Computed values

The (010) facet of cesium praseodymium lutetium oxide Cs24Pr7LuO24 (space group Cm) was studied in r²SCAN (remark: perhaps lowered by a distortion), where its surface formation energy equals 0.26 J/m^2.
Within HSE06, the gallium aluminum arsenide GaAl2As3 (space group Cc) is found to have an average volume per atom of 22.9 Å³/atom.
Within r²SCAN, WGe63 (space group P-43m) is found to have an average volume per atom of 22.9 Å³/atom.
Within RPBE, the (01-15) facet of titanium niobium carbide TiNb2C2 (space group R-3m) is found to have an adsorption energy of CO calculated with the RPBE functional of -2.16 eV.
Within DD-r2SCANH with spin-orbit coupling, TaRhSn (space group F-43m) is found to have an offset of the lowest direct gap above the band gap computed with DD-r²SCANH of 0.34 eV.
Within PBEsol ΔSCF, scaled to measurement, Sr3BO3P (space group P63/mmc) is found to have a predicted lowest Ce³⁺ 4f → 5d excitation energy of 2.89 eV.
Within HSE06, Ba2ZnWO6 (space group Fm-3m) is found to have a Nv*K* (electrons, HSE06) of 3.3, a smallest principal electron effective mass (HSE06) of 1.59 m₀, a me* (HSE06, heaviest direction) of 1.59 m₀, a min[E_CB2(k) − E_CB1(k)] for k near the CBM (HSE06) of 0.63 eV, an assured n-type complexity factor calculated with the HSE06 hybrid functional of 3.3 and an assured m*_DOS,e (HSE06) of 3.50 m₀.
Within r²SCAN, In17Al6O36B (space group P1) is found to have a heat of formation of -2.17 eV/atom.
The (011) facet of RuSi15B8P8 (space group C2) was studied in r²SCAN (remark: may be polar), where its surface formation energy equals 1.80 J/m^2.
the palladium lead arsenide Pd4PbAs3 (space group Imm2) was studied in r²SCAN, where its heat of formation equals -0.34 eV/atom.
Within r²SCAN, the Hf-Rh-Ga compound HfRhGa2 (space group I4mm) is found to have a B0 of 156 GPa.
the silver mercury gallium sulfide AgHg2GaS4 (space group Pmn21) was studied in r2SCAN+rVV10, where its volumetric mass density equals 6.28 g/cc, its decomposition energy ΔEd (compound minus competing phases) equals 23 meV per atom and its cohesion energy equals 2.91 eV/atom.